First-principles data

Q: What does PET-OMat-S (machine-learned potential) give for ScBN2 (space group R-3m) (remark: without LO-TO splitting)?
A: The highest phonon wavenumber at q = 0 (without LO–TO splitting) is 736 cm^-1.

Task: estimate the SevenNet-l3i5+D3(BJ) (machine-learned potential) result for PbSc₂ZrO₆ (space group R32, rhombohedral) (remark: without LO-TO splitting).
Answer: highest phonon wavenumber at q = 0 (without LO–TO splitting) 693 cm^-1

Q: What does LDA give for germanium-I (remark: without LO-TO splitting)?
A: The highest phonon wavenumber at q = 0 (without LO–TO splitting) is 293 cm^-1.
As measured, Ge (Fd-3m) has a highest zone-centre phonon of 300.7 cm⁻¹ (diamond, single crystal, 298 K, Raman scattering).

Task: estimate the PET-OMat-S (machine-learned potential) result for NaMgSb (space group P4/nmm, tetragonal) (remark: without LO-TO splitting).
Answer: highest phonon wavenumber at q = 0 (without LO–TO splitting) 271 cm^-1

Q: What does PBE give for SrPd₂As₂ (space group I4/mmm, tetragonal) (remark: without LO-TO splitting)?
A: The highest phonon wavenumber at q = 0 (without LO–TO splitting) is 189 cm^-1.

Task: estimate the PBEsol result for NaTa₃O₈ (space group Pmmn, orthorhombic) (remark: without LO-TO splitting).
Answer: highest phonon wavenumber at q = 0 (without LO–TO splitting) 991 cm^-1

Task: estimate the PET-MAD-S 1.6 (machine-learned potential) result for SrZnSi₃ (space group I4mm, tetragonal) (lattice fixed to that of SrAuSi₃) (remark: without LO-TO splitting).
Answer: highest phonon wavenumber at q = 0 (without LO–TO splitting) 330 cm^-1

Task: estimate the PET-OMAD-S+D3(BJ) (machine-learned potential) result for Sc₃AlN₄ (space group P4/mmm, tetragonal) (+2.4% uniaxial deformation along [110]) (remark: without LO-TO splitting).
Answer: highest phonon wavenumber at q = 0 (without LO–TO splitting) 782 cm^-1

Q: What does PET-OMat-S (machine-learned potential) give for HfSi₂C₃ (space group I4̄m2, tetragonal) (remark: without LO-TO splitting)?
A: The highest phonon wavenumber at q = 0 (without LO–TO splitting) is 787 cm^-1.

Q: What does PBEsol give for RuCoAl₂ (space group P4/mmm, tetragonal) (+6.75% shear deformation between [110] and [001]) (remark: without LO-TO splitting)?
A: The highest phonon wavenumber at q = 0 (without LO–TO splitting) is 398 cm^-1.

Q: What does SevenNet-0+D3(BJ) (machine-learned potential) give for RbLuSe₂ (space group R3̄m, rhombohedral) (-3% uniaxial deformation along [0001]) (remark: without LO-TO splitting)?
A: The highest phonon wavenumber at q = 0 (without LO–TO splitting) is 167 cm^-1.

Task: estimate the vdW-DF-cx result for C15 HfNi2 (space group Fd-3m) (remark: without LO-TO splitting).
Answer: highest phonon wavenumber at q = 0 (without LO–TO splitting) 375 cm^-1

Task: estimate the GFN1-xTB (tight binding) result for W₂Ti₂S₃Se₅ (space group P3m1, trigonal) (remark: without LO-TO splitting).
Answer: highest phonon wavenumber at q = 0 (without LO–TO splitting) 407 cm^-1

Q: What does PET-OMat-S (machine-learned potential) give for Co₃Ni₂Si₁₀ (space group C2/m, monoclinic) (remark: without LO-TO splitting)?
A: The highest phonon wavenumber at q = 0 (without LO–TO splitting) is 388 cm^-1.

Task: estimate the PBE result for a sheet of MoS2 (remark: without LO-TO splitting).
Answer: highest phonon wavenumber at q = 0 (without LO–TO splitting) 459 cm^-1

Q: What does PET-OMat-S (machine-learned potential) give for YPtGa (space group P6̄2m, hexagonal) (remark: without LO-TO splitting)?
A: The highest phonon wavenumber at q = 0 (without LO–TO splitting) is 195 cm^-1.

Q: What does PBEsol+D3(BJ)+U give for ZnCdTe₂ (space group P4̄m2, tetragonal) ((001) plane strained biaxially by +2.4%) (remark: without LO-TO splitting)?
A: The highest phonon wavenumber at q = 0 (without LO–TO splitting) is 179 cm^-1.

Task: estimate the r²SCAN+D3(BJ)-ATM result for tetragonal perovskite rubidium tantalate (remark: without LO-TO splitting).
Answer: highest phonon wavenumber at q = 0 (without LO–TO splitting) 552 cm^-1

Task: estimate the PBE result for KScSTe (space group R3m) (remark: without LO-TO splitting).
Answer: highest phonon wavenumber at q = 0 (without LO–TO splitting) 279 cm^-1

Task: estimate the PBEsol result for zincite (zinc monoxide) (-1.5% uniaxial deformation along [112̄0]) (remark: without LO-TO splitting).
Answer: highest phonon wavenumber at q = 0 (without LO–TO splitting) 534 cm^-1
As measured, ZnO (P63mc) has a highest zone-centre phonon of 552 cm⁻¹ (the silent B1 mode, at 10 K, by inelastic neutron scattering, on a single crystal).

Q: What does PET-OMat-S (machine-learned potential) give for HgBa₂Ca₂Pd₃O₈ (space group P4/mmm, tetragonal) (remark: without LO-TO splitting)?
A: The highest phonon wavenumber at q = 0 (without LO–TO splitting) is 614 cm^-1.

Q: What does MACE-MPA-0 (machine-learned potential) give for CaCdCo2Al8 (space group Cmmm) (remark: without LO-TO splitting)?
A: The highest phonon wavenumber at q = 0 (without LO–TO splitting) is 450 cm^-1.

Q: What does r²SCAN give for wurtzite cadmium(II) selenide (space group P6₃mc, hexagonal) ((0001) plane strained biaxially by -2.4%) (remark: without LO-TO splitting)?
A: The highest phonon wavenumber at q = 0 (without LO–TO splitting) is 190 cm^-1.

Q: What does RPBE give for RbPb₂PBr₂ (space group P6̄m2, hexagonal) ((0001) plane strained biaxially by -2%) (remark: without LO-TO splitting)?
A: The highest phonon wavenumber at q = 0 (without LO–TO splitting) is 209 cm^-1.

Task: estimate the PBEsol result for Hf2Si3C5 (space group P3m1) (+3% biaxial strain in the (11-20) plane) (remark: without LO-TO splitting).
Answer: highest phonon wavenumber at q = 0 (without LO–TO splitting) 814 cm^-1

Task: estimate the r²SCAN result for AlB2-type HfB2 (space group P6/mmm) (remark: without LO-TO splitting).
Answer: highest phonon wavenumber at q = 0 (without LO–TO splitting) 821 cm^-1

Task: estimate the PBE result for 4H-carborundum (space group P6₃mc, hexagonal) (P = 3 GPa) (remark: without LO-TO splitting).
Answer: highest phonon wavenumber at q = 0 (without LO–TO splitting) 907 cm^-1
Experiment gives SiC (3-layer polytype, F-43m) at ambient pressure a highest zone-centre phonon of 795 cm⁻¹ (Raman).

Task: estimate the RPBE result for Ca₃CTe (space group Pm3̄m, cubic) (-2.25% uniaxial deformation along [001]) (remark: without LO-TO splitting).
Answer: highest phonon wavenumber at q = 0 (without LO–TO splitting) 371 cm^-1

Q: What does PBEsol give for zirconium(IV) silicate (ZrSiO₄) (space group P2₁2₁2, orthorhombic) (lattice fixed to that of GeSiO₄) (remark: without LO-TO splitting)?
A: The highest phonon wavenumber at q = 0 (without LO–TO splitting) is 975 cm^-1.
In experiments on unstrained ZrSiO4 (zircon, tetragonal, I41/amd), the highest zone-centre phonon is 1008 cm⁻¹ (Raman spectroscopy).

Task: estimate the PBEsol result for Al4PAs3 (space group Amm2) (remark: without LO-TO splitting).
Answer: highest phonon wavenumber at q = 0 (without LO–TO splitting) 400 cm^-1

Q: What does r²SCAN give for tetragonal chalcocite (dicopper sulfide) (uniaxial strain ∥ [110]: +1%, transverse dimensions constant) (remark: without LO-TO splitting)?
A: The highest phonon wavenumber at q = 0 (without LO–TO splitting) is 317 cm^-1.

Q: What does PBE give for SnGe (space group P6₃mc, hexagonal) (remark: without LO-TO splitting)?
A: The highest phonon wavenumber at q = 0 (without LO–TO splitting) is 223 cm^-1.